First-principles data

crystal, symmetry, case, method, remark, result, measured
half-Heusler PdScSb, -, -, HSEsol, -, theoretical energy gap 0.50 eV, band gap = 0.23 eV
cubic CuRh2O4 (copper rhodium oxide), No. 227, "ε_[110] = -0.75%, uniaxial", PBEsol, -, D_calc 7.277 g cm⁻³; mean nearest-neighbour (NN) spacing 2.005 angstrom; shortest bond length from Rh to its first coordination sphere 2.030 angstrom; maximum first-shell bond length around rhodium 2.032 angstrom, -
D023 zirconium trialuminide, No. 139, +3% (001) biaxial strain, PET-MAD-S 1.6 (machine-learned potential), -, E(ε) − E(0) 20.14 meV per atom; mean in-plane stress (negative in compression) 6.091 GPa, -
tetragonal thallium indium diselenide, -, -, PBE, -, V/N 29.9 Å³ per atom, volume = 27.90 Å³/atom (diffraction)
tetragonal Ba2ZrSnO6 (barium zirconium tin oxide), No. 123, -, PBEsol, doubtful: it includes the strain energy of another functional's geometry, heat of formation -2.92 eV per atom, -
monoclinic Rb2Cr6O13 (rubidium chromium oxide), No. 12, -, PBE+U, -, unit-cell edge length a 15.66 angstrom; b 3.922 angstrom; lattice constant c 8.946 angstrom; angle between the a and c axes of the conventional cell 100.3 degrees, -
TaWAs2, Pmm2, -2.4% biaxial strain in the (100) plane, PET-OMat-S (machine-learned potential), -, V/N 16.6 Å³ per atom, -
orthorhombic SnCsClI2, No. 47, +0.5% (001) biaxial strain, PBEsol, -, unit-cell edge length a 4.537 angstrom; b 5.460 angstrom; lattice constant c 8.252 angstrom; D_calc 4.393 g cm⁻³; mean nearest-neighbour (NN) spacing 3.169 angstrom; shortest bond length from Sn to its first coordination sphere 2.730 angstrom, -